Calculated properties

According to PBE, LiNbO3-type MgTiO3 [R3c] has a net magnetization of 0.00 μB per atom.

According to r2SCAN, Ge$_{2}$Rh$_{2}$Ru$_{3}$Ti$_{3}$ [P4/nmm] has a net magnetization of 0.03 μB per atom.

At the r2SCAN level, CrO$_{2}$ [Pnma] shows a ΔH$_{f}$ of -2.11 eV/atom. In experiments on CrO2 (P42/mnm), the formation enthalpy is -598 kJ/mol (298 K).

At the r2SCAN+U level, BaMn$_{2}$O$_{8}$ [Fddd] shows a density ρ of 3.85 g/cc and a formation energy with respect to competing phases of 185 meV atom⁻¹. Experiment gives it a density of 3.77 g/cm³ (single crystal, specific gravity).

According to HSE06, MgGeO3 [R3c] has a computed minimum direct energy gap of 4.71 eV. Measurements on MgGeO3 (Pbca) find an optical gap of 5.68 eV (polycrystal, 295 K, diffuse reflectance).

According to PBE, Cs4EuSi2Te6 [C2] has a ΔH$_{f}$ of -0.88 eV/atom.

According to r2SCAN+rVV10, AgCl$_{2}$Li [P6$_{3}$mc] has a volume per atom of 18.8 Å³ per atom.

At the PBEsol level, AuCdSn [F-43m] shows a net magnetization of 0.00 μB per atom.

According to PBE, Cs2NaCrBr6 [Fm-3m] has a ΔH$_{f}$ of -1.38 eV/atom.

According to HSE06, KLiS [P6$_{3}$/mmc] has a computed minimum direct energy gap of 3.83 eV.

At the r2SCAN level, Fe7CdN2 [P4/mmm] shows a volume per atom of 11.5 Å³ per atom.

At the r2SCAN level, perovskite-type BGdRh$_{3}$ shows a ΔH$_{f}$ of -0.79 eV/atom.

According to r2SCAN, NpGa2 [I41/amd] has a ΔH$_{f}$ of -0.55 eV/atom.

At the HSE06 level, LiTlS2 [I-42d] shows a computed minimum direct energy gap of 2.20 eV.

At the r2SCAN level, Gd$_{2}$LuS$_{6}$Sc [P2$_{1}$/c] shows a density ρ of 5.42 g/cc, a formation energy with respect to competing phases of 9 meV atom⁻¹ and a cohesive energy of 5.72 eV/atom.

According to r2SCAN+rVV10, cotunnite-type Cl$_{2}$Eu has a density ρ of 5.03 g/cc, a formation energy with respect to competing phases of -80 meV atom⁻¹ and a cohesive energy of 4.51 eV/atom. In the lab, Cl2Eu (Pnma) shows a density of 4.9 g/cm³ (PbCl2 type, 298 K, X-ray diffraction).

According to r2SCAN+rVV10, FeCrO2(OH)2 [Pm] has a volume per atom of 8.0 Å³ per atom.

According to r2SCAN+rVV10, Bi$_{2}$Ca$_{3}$ [R-3c] has a volume per atom of 38.5 Å³ per atom.

At the r2SCAN level, Au$_{4}$CaGdMg$_{2}$ [P4/mmm] shows a volume per atom of 20.9 Å³ per atom.

According to r2SCAN, Cu3Co4MnO12 [Im-3] has a net magnetization of 0.20 μB per atom.

At the r2SCAN level, GaK$_{2}$Te$_{4}$Y [I-4] shows a ΔH$_{f}$ of -1.08 eV/atom.

At the r2SCAN+U level, Fe$_{2}$La$_{5}$O$_{12}$ [C2] shows a net magnetization of 0.37 μB per atom.

At the r2SCAN+U level, MgMn$_{19}$O$_{20}$ [C2/m] shows a ΔH$_{f}$ of -2.02 eV/atom.

According to r2SCAN, Al$_{2}$B$_{4}$V$_{5}$ [Immm] has a G-modulus of 151 GPa and a Young's modulus E of 359 GPa.

At the PBE level, half-Heusler LiMgSb [F-43m] shows a density ρ of 3.43 g/cc and a cohesive energy of 2.51 eV/atom.

According to HSE06, Be$_{4}$NaP$_{3}$ [P4/mmm] has a computed bandgap energy of 1.05 eV.

At the HSE06 with 15% exact exchange level, As$_{4}$Mn$_{3}$Rb$_{2}$Sn [C222] (share: 15) shows a HSE06 band gap with 15% exact exchange of 0.39 eV.

At the PBE level, CaZnSn [P63mc] shows a density ρ of 5.14 g/cc, a formation energy with respect to competing phases of -58 meV atom⁻¹, a cohesive energy of 2.58 eV/atom and a D(E$_{F}$) of 0.127 per eV per atom.

At the r2SCAN level, ZnCl2 [Pnnm] shows a volume per atom of 20.9 Å³ per atom. As measured, ZnCl2 (P21/c) has a volume of 25.10 Å³/atom (diffraction).

According to r2SCAN, B$_{2}$BaO$_{6}$Si [P1] has a G-modulus of 46 GPa and a Young's modulus E of 116 GPa.

At the r2SCAN+U fit to orders, Monte Carlo level, BaMn$_{2}$O$_{3}$ [Immm] shows an antiferromagnetic ordering temperature T_N by total-energy mapping of 130 K. Measurements on it find a Néel temperature of 184 K (from the heat capacity, on a single crystal).

At the r2SCAN level, C$_{2}$La$_{2}$Te [C2/m] shows a volume per atom of 23.8 Å³ per atom.